Crystal & Symmetry & Case & experiment & Method & Remark & V/N [Å³/atom] \\
\hline
YNi$_2$B$_2$C & I4/mmm & - & - & rSCAN & - & 10.7 \\
MnFe$_2$Co & P3m1 & - & - & r²SCAN+rVV10 & - & 9.9 \\
Sc$_2$TiSiO$_7$ & Cm & under biaxial strain of -1.2% in the (001) plane & - & PBE & - & 12.5 \\
PbBaZr$_2$O$_6$ & P4/mmm & ε_[100] = +1%, uniaxial & - & r2SCAN & - & 14.7 \\
orthorhombic LaBO$_3$ & - & pressure: 3 GPa & LaBO3 (Pnma) at ambient pressure: volume = 12.39 Å³/atom (296 K, diffraction) & SevenNet-0 (machine-learned potential) & - & 12.3 \\
NbWIr6 & P-6m2 & +1% uniaxial strain along [0001] & - & PBEsol & - & 14.5 \\
LuCuSn & P63mc & - & - & PET-OMAD-S (machine-learned potential) & - & 20.0 \\
Mo$_2$RuCoSi$_2$ & Pmmm & under biaxial strain of +2.4% in the (001) plane & - & PBE & - & 15.8 \\
ordered W$_{0.5}$Mo$_{0.5}$O$_3$ & Pmma & - & - & PET-OMat-S (machine-learned potential) & - & 14.3 \\
NaYGe$_2$O$_6$ & P4/mmm & pressure: 4 GPa & - & optB88-vdW & - & 10.6 \\
Co$_3$Pt$_3$PdZn & P4mm & - & - & PBEsol & - & 13.1 \\
Ru$_3$Pt & Immm & - & - & PET-OMat-S (machine-learned potential) & - & 14.8 \\
cubic perovskite CsPbI$_3$ & - & pressure: 2 GPa & CsPbI3 (Pnma) at ambient pressure: volume = 47.46 Å³/atom (295 K, diffraction) & PET-OMat-S (machine-learned potential) & - & 47.3 \\
Zn$_6$SnO$_8$ & Fm$\bar{3}$m & - & - & PBE+U & - & 11.1 \\
CoNi$_2$Si$_6$ & I4/mmm & - & - & GFN1-xTB (tight binding) & - & 14.4 \\
PbSn$_3$S$_4$ & R$\bar{3}$m & pressure: 4.5 GPa & - & PBE & - & 23.7 \\
YNbO$_4$ & P$\bar{4}$m2 & - & YNbO4 (C2/c): volume = 12.22 Å³/atom (diffraction) & r2SCAN & - & 11.5 \\
Mo3ReS8 & Pmm2 & -2% biaxial strain in the (010) plane & - & rev-vdW-DF2 & - & 17.2 \\
HfZrVN$_3$ & P3m1 & - & - & PBE & doubtful & 10.9 \\
Mo & Im$\bar{3}$m & starting from a body-centered cubic lattice & volume = 15.59 Å³/atom (diffraction) & revPBE & - & 16.0 \\
Cd$_3$SeTe$_2$ & I$\bar{4}$m2 & ε_[100] = -3.6%, uniaxial & - & PET-OMAD-S (machine-learned potential) & - & 31.7 \\
beta-Ga$_2$O$_3$ & - & - & volume = 10.44 Å³/atom (273 K, diffraction) & PBEsol & - & 10.6 \\
ordered MgS$_{0.25}$Se$_{0.25}$Te$_{0.5}$ & Pm & pressure: 1.5 GPa & - & PET-OMAD-S (machine-learned potential) & - & 27.4 \\
trigonal Se & P3$_1$21 & - & volume = 27.10 Å³/atom (diffraction) & r²SCAN+D3(BJ) & - & 27.0 \\
ordered In$_{0.75}$Ga$_{0.25}$N & Pm & under biaxial strain of -0.75% in the (001) plane & - & PBE & - & 14.8 \\
Ti$_3$Nb$_2$CN$_4$ & R3m & ε_[0001] = +1%, uniaxial & - & PET-OMAD-S (machine-learned potential) & - & 9.9 \\
D023 HfAl$_3$ & - & ε_[001] = +2%, uniaxial & - & PET-OMat-S (machine-learned potential) & - & 17.3 \\
TiSi2O6 & C222 & - & - & PBEsol & - & 15.7 \\
MnCoPtNi & Pmmm & - & - & PET-OMat-S (machine-learned potential) & - & 12.5 \\
GeSi$_2$N$_4$ & I$\bar{4}$2d & - & - & r2SCAN & - & 10.1 \\
NiAl & R$\bar{3}$m & - & NiAl (Pm-3m): volume = 11.96 Å³/atom (diffraction) & EAM (force field) & doubtful: it relaxed to a cell whose proportions differ from the given one's by over 8% & 13.7 \\
SrPbSn$_2$O$_6$ & P4/mmm & - & - & SevenNet-l3i5 (machine-learned potential) & - & 14.0 \\